Cd2P3SbSi2 [#5] by evGW0@r²SCAN → computed smallest direct gap 1.446 eV
CdLiNaO2 [#12] by GW (G0W0@r²SCAN) → computed smallest direct gap 2.644 eV
AgSc2AsSe2 [I-4m2], on the lattice of AgGa2AsSe2 by HSE06 → computed smallest direct gap 2.026 eV
CdSiP2 [I-42d] by LDA → computed smallest direct gap 1.199 eV; vs observed: smallest direct gap 2.75 eV (chalcopyrite, 300 K, electroreflectance)
AlNO2Zn2 [#36] by r²SCAN → computed smallest direct gap 2.301 eV
rhombohedral GaLaO3 [#167], uniaxial strain ∥ [0001]: -2% by r²SCAN → computed smallest direct gap 4.522 eV; vs observed: unstrained GaLaO3 (Pnma): band gap 4.4 eV
Cd6S5Se [#164] by HSE06 → computed smallest direct gap 1.029 eV
Bi2CaO6 [#162] by r²SCAN+rVV10 → computed smallest direct gap 2.014 eV